Simulation summary

[MEAM (force field)] fcc titanium(110), film thickness 14.3 Å: surface energy γ = 2.59 J/m2; vs experiment: Ti (phase not stated): mean surface energy = 1.69 J/m² (at melting point)
[DFT-PBEsol] ScAl2P3 in P-6m2, (11-20) surface, 7.2 Å film: DOS within ~0.2 eV of EF = 0.301 states/eV per atom
[DFT-PBEsol] CuPt-ordered InAs0.5Sb0.5(11-20), film thickness 8.9 Å: computed bandgap energy = 0.73 eV; vs experiment: InAs0.5Sb0.5 (alloy, zinc blende, F-43m): band gap = 0.11 eV (film, 5 K, magneto-infrared transmission)
[DFT-HSE06] Ge2Si5 in Cm, neutral antisite Ge on the Si sublattice (site 2 of 10), 42-atom supercell (remark: doubtful: the step to a band edge, which was taken from another method's bands, may not hold here): computed widest gap in the density of states around EF = 1.229 eV, computed gap between the highest occupied and lowest unoccupied levels = 1.229 eV
[DFT-r2SCAN] Ni4SiGe3 in P21/m: enthalpy of formation = -0.31 eV/atom
[DFT-PBEsol] TiTaRu2 intermetallic in P4/mmm, (110) facet, film thickness 8.7 Å: surface energy γ = 2.54 J/m2
[DFT-PBEsol] C15 TaV2 in Fd-3m, neutral missing vanadium atom, 24-atom supercell: DOS within ~0.4 eV of EF = 1.149 states/eV per atom
[PBEsol+D3(BJ)] Bi2TeSSe, sheet: enthalpy of formation = -0.22 eV/atom
[DFT-PBEsol] rubidium sodium titanium fluoride (RbNaTiF6) in F-43m, (110) facet, film thickness 9.0 Å: computed bandgap energy = 4.15 eV
[DFT-PBE] ordered Sr0.5Ca0.5S0.5Te0.5(11-20) in R3m, film thickness 11.0 Å: surface energy γ = 0.63 J/m2
[DFT-HSE06] magnesium zinc oxide (Mg2ZnO3) in P-6m2: computed widest gap in the density of states around EF = 3.646 eV, computed gap between the highest occupied and lowest unoccupied levels = 3.646 eV
[r2SCAN+rVV10] GeSi5 in Cm, neutral O interstitial, 36-atom cell, Ge-rich (remark: doubtful: it includes the strain energy of another functional's geometry): formation energy E_f = -3.38 eV
[DFT-PBE] Zr3O in P6322: DOS within ~0.4 eV of EF = 0.677 states/eV per atom
[DFT-PBEsol] TiO2 in P6222: computed Eg (direct) = 3.501 eV; vs experiment: TiO2 (anatase, I41/amd): smallest direct gap = 3.5 eV
[DFT-r2SCAN] Sc5Ga3O12 in R3: enthalpy of formation = -3.14 eV/atom
[PET-OMat-S (machine-learned potential)] cobalt monoboride in Pnma, substitutional Fe on the Co site, site fraction 1/16: substitutional energy = 0.11 eV